Calculated properties

Ca7Mo4O19 (space group C2/m) by hybrid DFT (HSE06) => calculated band gap 3.32 eV
Sr3Au4Ga4 (space group Immm) by DFT (r2SCAN) => net magnetization 0.00 μ_B/atom
Pt4Ag (space group R-3m) by DFT (r2SCAN) => enthalpy of formation -0.01 eV atom⁻¹
Nb5Sn (space group P-3m1) by DFT (r2SCAN) => enthalpy of formation -0.11 eV atom⁻¹
Li2MgFeSi5O13 (space group P-1) by DFT (r2SCAN) => crystallographic density Dx 2.97 g/cm^3, energy above the lowest-energy combination of other phases 33 meV atom⁻¹, cohesive energy 5.95 eV atom⁻¹
η-Ta2N3 (space group Pnma) by the RPA on formation and cohesion (on r2SCAN's orbitals) => ACFDT-RPA formation energy -1.11 eV atom⁻¹, RPA cohesive energy 7.20 eV atom⁻¹
W2BeB(111) (space group Amm2) by DFT (r2SCAN) => specific surface energy 3.19 J/m^2
Li7W5O16 (space group P1) by r2SCAN+U => maximum on-site magnetic moment 0.87 Bohr magnetons, saturation magnetisation μ_0M_s 0.00 T
Ruddlesden-Popper Sr2TiO4 (space group I4/mmm) by G0W0 from r2SCAN => calculated direct–fundamental quasiparticle gap difference (G₀W₀, electron–hole interaction neglected) 0.29 eV
Y6PdTe2 (space group Pnma) by r2SCAN+rVV10 => volume per atom 28.2 A^3/atom
Bi8Te3 (space group R-3m) by DFT (r2SCAN) => crystallographic density Dx 8.54 g/cm^3, energy above the lowest-energy combination of other phases 5 meV atom⁻¹, cohesive energy 2.39 eV atom⁻¹, density of states at the Fermi level 0.06 per eV per atom
LaHBr (space group R-3m) by r2SCAN+D4 => shear modulus 12 GPa, modulus of elasticity 31 GPa
TaS (space group P-6m2) by DFT (r2SCAN) => B0 210 GPa
Ca3Ga2Ge3O12(110) (space group Ia-3d) by DFT (r2SCAN) => specific surface energy 1.60 J/m^2
Ba8La15ScO32(10-14) (space group R-3m) by DFT (r2SCAN) (remark: perhaps lowered by a distortion) => specific surface energy 0.87 J/m^2
Y2Zr2N3(31-1) (space group C2/m) by DFT (r2SCAN) => specific surface energy 1.30 J/m^2
SrAu3Ge (space group P4/nmm) by DFT (r2SCAN) => volume per atom 22.1 A^3/atom [lab value: volume = 21.52 Å³/atom (110 K, diffraction)]
Sr2CaWO6 (space group P21/c) by r2SCAN+U, scaled to measurement => Mn²⁺ luminescence energy from r2SCAN+U 1.86 eV
Cu2SnSeS2 (space group Cmc21) by hybrid DFT (HSE06) => calculated minimum direct energy gap 0.61 eV, calculated fundamental gap including spin–orbit effects 0.61 eV
Mg3Ir3Si8 (space group F-43m) by DFT (r2SCAN) => net magnetization 0.00 μ_B/atom
CaYCuSe3 (space group Cmcm) by DFT (r2SCAN) => enthalpy of formation -1.74 eV atom⁻¹
Sr2GdRuO6(010) (space group P21/c) by DFT (r2SCAN) => specific surface energy 1.24 J/m^2
Sc5As4Te (space group Immm), point defect Ni_i by DFT (r2SCAN) => binding energy (BE) of one additional Ni atom -0.32 eV, V(host + one Ni atom) − V(host) 10.0 Å3, change in the cell's net magnetic moment due to a single nickel interstitial 0.00 Bohr magnetons
La2Rh3Cu(01-12) (space group R-3m) by DFT (r2SCAN) (remark: perhaps lowered by a distortion) => specific surface energy 1.28 J/m^2